DFT results

ordered Ga0.25Al0.75N (Pm, #6), Pm ordering, 38% unlike pairs by DFT (PBEsol) → energy relative to the Pm order with 33% unlike pairs -0.269 meV/atom
MgSiO3 (C2/m, #12) by SevenNet-0 (machine-learned potential) → volume 10.4 Å³ per atom [experiment: MgSiO3 (Pbca): volume 10.39 Å³/atom (diffraction)]